When Ga₂AlPAs₂ (P3m1) is calculated with r²SCAN, the lattice parameter a is 3.960 Å, the c is 9.703 Å, the theoretical density is 4.375 g cm⁻³ and the mean NN distance is 2.410 Å.
When NbN (Fm3̄m) is calculated with GGA-PBEsol, the lattice parameter a is 4.382 Å, the theoretical density is 8.438 g cm⁻³ and the mean NN distance is 2.191 Å. As measured, it has a = 4.38 Å (B1 (rock-salt)) and a density of 8.47 g/cm³ (cubic, 298 K).
When CdZn3O4 (P3m1) is calculated with GGA-PBEsol, the lattice parameter a is 3.291 Å, the c is 10.87 Å, the theoretical density is 6.069 g cm⁻³, the mean NN distance is 1.983 Å, the shortest bond length from O to its first coordination sphere is 1.940 Å and the largest O–ligand distance in the first coordination shell is 2.196 Å.
We ran PBE+U on Li4MnO4 (Cmcm) and found that its lattice parameter a is 8.161 Å, its unit-cell edge length b is 7.178 Å and its c is 6.092 Å.
We ran GGA-PBE on NdFe₆Si₆ (P6/mmm) and found that its lattice parameter a is 4.973 Å and its c is 7.907 Å.
We ran GGA-PBE on Ba2TiRuO6 (P4/mmm) (at 4 GPa) and found that its lattice parameter a is 3.989 Å, its c is 8.051 Å, its theoretical density is 6.736 g cm⁻³, its mean NN distance is 2.156 Å, its shortest bond length from Ba to its first coordination sphere is 2.821 Å and its largest Ba–ligand distance in the first coordination shell is 2.844 Å.
When In₃GaO₆ (R3) is calculated with GGA-PBE, the lattice parameter a is 5.441 Å, the c is 14.41 Å, the theoretical density is 6.880 g cm⁻³, the mean NN distance is 2.073 Å, the shortest bond length from O to its first coordination sphere is 1.994 Å and the largest O–ligand distance in the first coordination shell is 2.305 Å.
We ran GGA-PBEsol on VO₂ (I4/mmm) (uniaxially strained by +3% along [001]) and found that its lattice parameter a is 9.651 Å, its c is 5.950 Å, its theoretical density is 1.988 g cm⁻³, its mean NN distance is 1.764 Å, its shortest bond length from V to its first coordination sphere is 1.763 Å and its largest V–ligand distance in the first coordination shell is 1.767 Å. Experimentally, unstrained VO2 (P21/c) has a density of 4.65 g/cm³ (specific gravity).
We ran GGA-PBE on Ru₂PAs (Pmc2₁) and found that its lattice parameter a is 3.208 Å, its unit-cell edge length b is 6.472 Å, its c is 5.675 Å, its theoretical density is 8.684 g cm⁻³, its mean NN distance is 2.325 Å and its shortest bond length from Ru to its first coordination sphere is 2.258 Å.
When AgNiAsCl (R3m) (at 5 GPa) is calculated with GGA-PBEsol, the lattice parameter a is 3.167 Å, the c is 22.55 Å, the theoretical density is 7.042 g cm⁻³, the mean NN distance is 2.366 Å, the shortest bond length from As to its first coordination sphere is 2.292 Å and the largest As–ligand distance in the first coordination shell is 2.440 Å.
When In₃Ga₂P₂As₃ (R3m) is calculated with r²SCAN, the lattice parameter a is 4.134 Å, the c is 50.90 Å, the theoretical density is 5.095 g cm⁻³, the mean NN distance is 2.497 Å, the shortest bond length from Ga to its first coordination sphere is 2.444 Å and the largest Ga–ligand distance in the first coordination shell is 2.509 Å.
When Ba2ZnO3 (C2/c) is calculated with GGA-PBEsol, the lattice parameter a is 5.812 Å, the unit-cell edge length b is 11.29 Å, the c is 12.46 Å, the theoretical density is 6.316 g cm⁻³, the mean NN distance is 2.197 Å and the cell angle beta (conventional cell) is 93.50 deg. Measurements on it find a = 5.833, b = 11.376, c = 12.585 Å (cell quoted from Z. Anorg. Allg. Chem. 612, on the paper's own axes).
We ran GGA-PBEsol on Na₂LiS₃ (Amm2) (biaxially strained by +2% in the (001) plane) and found that its lattice parameter a is 5.260 Å, its unit-cell edge length b is 12.99 Å, its c is 7.241 Å, its theoretical density is 2.002 g cm⁻³, its mean NN distance is 2.458 Å and its shortest bond length from S to its first coordination sphere is 2.138 Å.
When Ta₂NbVC₃ (R3m) (P = 15 GPa) is calculated with GGA-PBEsol, the lattice parameter a is 3.033 Å, the c is 29.06 Å, the theoretical density is 11.66 g cm⁻³, the mean NN distance is 2.112 Å, the shortest bond length from V to its first coordination sphere is 1.996 Å and the largest V–ligand distance in the first coordination shell is 1.996 Å.
We ran GGA-PBEsol on AgGa₃ (P6₃/mmc) and found that its lattice parameter a is 5.773 Å, its c is 4.871 Å, its theoretical density is 7.489 g cm⁻³ and its mean NN distance is 2.884 Å.
We ran GGA-PBEsol on α-CsPbI₃ and found that its lattice parameter a is 6.256 Å, its theoretical density is 4.889 g cm⁻³ and its mean NN distance is 3.387 Å. In the lab, it shows a = 6.289 Å (cubic perovskite).